First-principles data

CdHLiSe in R-3m; r2SCAN+rVV10; directionally averaged hole effective mass (harmonic mean) 0.700 mₑ
YZnAl in P63/mmc, -3.6% biaxial strain in the (0001) plane, other dimensions held; r2SCAN; E_strained − E_unstrained 39.34 meV atom⁻¹; avg. in-plane stress (+ = tension) -9.146 GPa
UPd2Si2 in I4/mmm, +1.2% biaxial strain in the (001) plane; PBEsol (remark: doubtful: the result may have an error that comes from the set-up or the analysis); largest atomic spin magnetic moment 1.886 μB; vs lab value: unstrained UPd2Si2 (I4/mmm): ordered moment 2.3 μB (for U)
Hf5Os4Co in P4/mmm, +3% biaxial strain in the (001) plane; vdW-DF3-opt2 (remark: doubtful); electronic density of states near the Fermi level (within about 0.2 eV) 0.368 states/eV per atom; E_strained − E_unstrained 39.42 meV atom⁻¹
Pb2MgCdSn2Se6 in C2, -1.5% biaxial strain in the (010) plane, other dimensions held; PBEsol; E_strained − E_unstrained 5.340 meV atom⁻¹; avg. in-plane stress (+ = tension) -2.158 GPa
ordered Mg0.625Hg0.375 in Cmmm; r2SCAN; electronic density of states near the Fermi level (within about 0.2 eV) 0.305 states/eV per atom
Ba4Au2SbP in P2/m; PBEsol; bulk modulus B_0 21 GPa
Fe5Pt4Ni in P4/mmm, +1.5% uniaxial strain along [001]; PBEsol; mean strain normal to the load axis -0.442 %